Simulation summary

hexagonal V-Pd-Ga compound VPdGa (P63/mmc, #194) by HSE06 (remark: not the ground state; doubtful) → calculated band gap 0.00 eV
tetragonal V-Pt compound V3Pt4 (I4/mmm, #139) by r2SCAN → theoretical density 15.13 g/cm^3, ⟨dNN⟩ 2.600 Å, lattice parameter a 3.226 Å, lattice constant c 19.67 Å, d_avg (V site to first-shell neighbours) 2.807 Å
orthorhombic Ba-Cu-Bi compound BaCu2Bi4 (Cmmm, #65), under biaxial strain of +1.6% in the (010) plane by rev-vdW-DF2 → mean density of states in a window of roughly ±0.2 eV centred on EF 0.543 states/eV per atom, strain energy 3.377 meV atom⁻¹, mean in-plane stress (negative in compression) 1.189 GPa
tetragonal iron cobalt germanide (FeCo2Ge) (P4/mmm, #123), +1.6% (001) biaxial strain, out-of-plane dimension fixed by PBEsol → calculated band gap 0.00 eV
W2VS4Se2 (P3m1), spins ferromagnetic by rev-vdW-DF2 → formation enthalpy -0.86 eV atom⁻¹
rhombohedral ordered PbS0.5Se0.5 (R-3m, #166) by PBEsol → ΔE relative to Pmn21 -8.05 meV atom⁻¹
Ir2Ni2Ge3Si (Pm) by TPSS (remark: doubtful: it includes the strain energy of another functional's geometry) → formation enthalpy -0.39 eV atom⁻¹
1T-zirconium(IV) selenide, at p = 0.5 GPa by r²SCAN+D3(BJ) → C33 46.77 GPa, C44 13.43 GPa
tetragonal barium manganese germanide (BaMn2Ge2) (I4/mmm, #139) by LDA → mean density of states in a window of roughly ±0.2 eV centred on EF 0.623 states/eV per atom, DOS spin polarization near EF -51.14 %, maximum local spin moment 1.994 Bohr magnetons, spin-orbit-induced magnetic anisotropy energy (positive for an easy axis) 0.352 meV atom⁻¹, magnetocrystalline anisotropy energy density (positive for an easy axis) 2.890 MJ/m³, orbital magnetic moment of the most magnetic element 0.052 Bohr magnetons [measured: ordered moment 3.66 μB (for Mn, 2 K, neutron powder diffraction)]
tetragonal Co-Pt-Pd-Ni compound Co4PtPd2Ni3 (P4mm, #99) by PBEsol → volume 11.9 Å³ per atom
Y2Si2O7 (P21/m) by HSE06 → calculated Eg^dir 7.186 eV
YF3 (P63/mmc) by BEEF-vdW → calculated band gap 7.37 eV
monoclinic ordered MoBr3.5Cl0.5 (Cm, #8) by r2SCAN (remark: doubtful: it includes the strain energy of another functional's geometry) → formation enthalpy -0.83 eV atom⁻¹
hexagonal palladium monosulfide (PdS) (P63/mmc, #194) by PBEsol → volume 15.7 Å³ per atom [measured: PdS (P42/m): volume 17.07 Å³/atom (diffraction)]
Ca2TiO4 (P4122), +1.5% uniaxial strain along [001] by PET-OMAD-S (machine-learned potential) → volume 13.3 Å³ per atom
tetragonal magnesium tin telluride (Mg2SnTe4) (I-42m, #121) by r2SCAN → Debye characteristic temperature from elastic data 155.4 K
tetragonal Y-Cu-Bi compound Y2Cu4Bi5 (I4/mmm, #139) by PBEsol → min. optical phonon freq. at Γ (imag. as negative) -48.29 cm-1
trigonal thallium manganese fluoride (Tl2MnF6) (P-3m1, #164) by PBEsol → C33 32.23 GPa, C44 6.17 GPa, maximum local spin moment 2.482 Bohr magnetons, ν_VRH 0.367, longitudinal sound speed in the polycrystalline material 2.373 km/s, polycrystalline transverse sound velocity 1.088 km/s
Lu4FeZn3 (P4/mmm) by HSE06 → calculated band gap 0.00 eV
trigonal Ir-Cu-Al compound Ir2Cu4Al9 (P-3m1, #164) by SevenNet-0 (machine-learned potential) (remark: without LO-TO splitting) → highest-frequency Γ mode without LO–TO splitting 333 cm-1
monoclinic Co-Sn compound Co7Sn3 (C2/m, #12) by HSE06 → mean density of states in a window of roughly ±0.2 eV centred on EF 0.214 states/eV per atom, DOS spin polarization near EF -0.34 %, maximum local spin moment 1.843 Bohr magnetons
tetragonal ordered Mg0.4Hg0.4Zn0.2Te (I-4m2, #119) by PBEsol → formation enthalpy -0.45 eV atom⁻¹
monoclinic thallium rubidium potassium chloride (TlRbK2Cl4) (P2/m, #10) by PET-MAD-S 1.6 (machine-learned potential) (remark: without LO-TO splitting) → highest-frequency Γ mode without LO–TO splitting 149 cm-1
rhombohedral lithium ruthenium oxide (LiRuO3) (R-3c, #167) by r2SCAN → volume 9.6 Å³ per atom